We ran PET-OMAD-S (machine-learned potential) on VHfMoC3 (vanadium hafnium molybdenum carbide) in P-3m1, #164 and found that its incompressibility is 283 GPa.
When TiRuAl2 in F-43m is calculated with PET-MAD-S 1.6 (machine-learned potential), the incompressibility is 164 GPa.
We ran r2SCAN+rVV10 on Mg2SnZnO4 in Pmm2 and found that its incompressibility is 122 GPa.
We ran PBEsol on cubic cadmium(II) telluride (at p = 4 GPa) and found that its incompressibility is 60 GPa. In experiments on CdTe (F-43m) at ambient pressure, the bulk modulus is 42.1 GPa.
We ran MACE-MPA-0 (machine-learned potential) on SrCa2MgO4 (strontium calcium magnesium oxide) in Cmmm, #65 and found that its incompressibility is 101 GPa.
When ZrAuGa intermetallic in C2/m, #12 is calculated with PBEsol, the incompressibility is 143 GPa.
We ran HSE06 on BaAg2GaGe (barium silver gallium germanide) in I4mm, #107 and found that its incompressibility is 54 GPa.
When Ag6InSn intermetallic in P-6m2, #187 is calculated with MACE-MPA-0 (machine-learned potential), the incompressibility is 64 GPa.
When CsLiHgSe2 in I-4m2 is calculated with PBEsol, the incompressibility is 25 GPa.
When CsRbNa2S2 in P4mm is calculated with PBEsol+D4, the incompressibility is 25 GPa.
We ran HSE06 on NbMo4 in R-3m and found that its incompressibility is 269 GPa.
When K2PbSe2 (potassium lead selenide) in P-3m1, #164 is calculated with PET-OMAD-S (machine-learned potential), the incompressibility is 25 GPa.
When RbMgAgTe2 (rubidium magnesium silver telluride) in I-4m2, #119 is calculated with PET-OMat-S (machine-learned potential), the incompressibility is 19 GPa.
We ran PBEsol on In3GaAl2P4As2 in Cm, #8 and found that its incompressibility is 71 GPa.
We ran MACE-MPA-0 (machine-learned potential) on TiAuB in P-3m1 and found that its incompressibility is 79 GPa.
We ran HSE06 on CaRhNiGa2 intermetallic in I-4m2, #119 and found that its incompressibility is 89 GPa.
When Mn2PdGe in P4/mmm is calculated with PBEsol, the incompressibility is 139 GPa.
When InGaAl4Te6 (indium gallium aluminum telluride) in Cm, #8 is calculated with rVV10, the incompressibility is 23 GPa.
When IrGe (iridium germanide) in P63/mmc, #194 is calculated with PBEsol, the incompressibility is 209 GPa.
When AlB2-type scandium diboride in P6/mmm, #191 is calculated with PET-OMAD-S (machine-learned potential), the incompressibility is 178 GPa. Measurements on it find a bulk modulus of 196 GPa (powder, high-pressure X-ray diffraction).
When V2W3CN4 in P3m1, #156 is calculated with PET-OMat-S (machine-learned potential), the incompressibility is 348 GPa.
When Sc2O2BrI in P4mm, #99 is calculated with rev-vdW-DF2, the incompressibility is 41 GPa.
When NaAlVO4 (sodium aluminum vanadium oxide) in I-4, #82 is calculated with PBEsol, the incompressibility is 43 GPa.
When copper indium disulfide (CuInS2) in Pmn21, #31 is calculated with PET-OMAD-S (machine-learned potential), the incompressibility is 68 GPa. In experiments on CuInS2 (chalcopyrite, I-42d), the bulk modulus is 71.1 GPa.
We ran AM05 on Sr2SbBr in P4/mmm, #123 and found that its incompressibility is 31 GPa.
We ran PET-OMAD-S (machine-learned potential) on α-cristobalite SiO2 in P41212 and found that its incompressibility is 12 GPa. In the lab, it shows a bulk modulus of 16.4 GPa (α-cristobalite, 298 K, adiabatic).
When TiSi3C4 in R3m, #160 is calculated with PBEsol, the incompressibility is 205 GPa.
When Nb3Mo intermetallic in Fm-3m, #225 is calculated with PET-MAD-S 1.6 (machine-learned potential), the incompressibility is 126 GPa. Measurements on Nb0.75Mo0.25 (alloy, Im-3m) find a bulk modulus of 188.8 GPa (298 K, ultrasonic pulse superposition).
When Pb2SiGe5 in Cm, #8 is calculated with PET-OMAD-S (machine-learned potential), the incompressibility is 51 GPa.
When Sc4Pt4Bi3Sb (scandium platinum bismuth antimonide) in P-43m, #215 is calculated with PBEsol, the incompressibility is 114 GPa.
When Sc6In2GaS3 in C2/m is calculated with PBEsol, the incompressibility is 84 GPa.
When Ni2Ag3 intermetallic in R-3m, #166 is calculated with EAM (force field), the incompressibility is 120 GPa.